Q: What does DFT (PBEsol) give for TaZn3 in P-6m2 (on the lattice of TaAu3)?
A: The room-temperature resistivity is 38 μΩ-cm.

Task: estimate the DFT (r2SCAN) result for VMo7 in P4/mmm, no. 123.
Answer: room-temperature resistivity 6 μΩ-cm

Task: estimate the DFT (r2SCAN) result for YNi2P2 in P-3m1, no. 164 (in the ScNi2P2 lattice).
Answer: room-temperature resistivity 21 μΩ-cm

Task: estimate the DFT (r2SCAN) result for SrMg3Ag2 in P6/mmm, no. 191.
Answer: room-temperature resistivity 10 μΩ-cm

Q: What does DFT (r2SCAN) give for Zr2TaIr in P4_2/mmc, no. 131?
A: The room-temperature resistivity is 78 μΩ-cm.

Task: estimate the DFT (PBEsol) result for HfZrNbN3 in P63mc.
Answer: room-temperature resistivity 39 μΩ-cm

As measured, Cu3Sn (Cmcm) has a resistivity of 8.93 μΩ cm (polycrystal, 295 K, van der Pauw).
Q: What does DFT (r2SCAN) give for Cu3Sn in I4/mmm?
A: The room-temperature resistivity is 6 μΩ-cm.

Q: What does DFT (r2SCAN) give for CaPtSiN in P4/nmm?
A: The room-temperature resistivity is 34 μΩ-cm.

Task: estimate the DFT (PBEsol) result for V2ZnCu in P4mm, no. 99 (in the V2AuCu lattice).
Answer: room-temperature resistivity 41 μΩ-cm

Q: What does DFT (r2SCAN) give for TiNbWAl in P4mm, no. 99?
A: The room-temperature resistivity is 56 μΩ-cm.

Task: estimate the DFT (r2SCAN) result for Cu7In in Fm-3m.
Answer: room-temperature resistivity 4 μΩ-cm

Task: estimate the DFT (PBEsol) result for Y2CuTe in R3m.
Answer: room-temperature resistivity 90 μΩ-cm

Q: What does DFT (r2SCAN) give for TaRhP in P-62m, no. 189?
A: The room-temperature resistivity is 100 μΩ-cm.

Q: What does DFT (PBEsol) give for Nb5Ge in Cmmm, no. 65?
A: The room-temperature resistivity is 45 μΩ-cm.

Q: What does DFT (PBEsol) give for RhPt in P4/mmm, no. 123?
A: The room-temperature resistivity is 6 μΩ-cm.

Q: What does DFT (PBEsol) give for CaNiCuSi in P-6m2, no. 187?
A: The room-temperature resistivity is 11 μΩ-cm.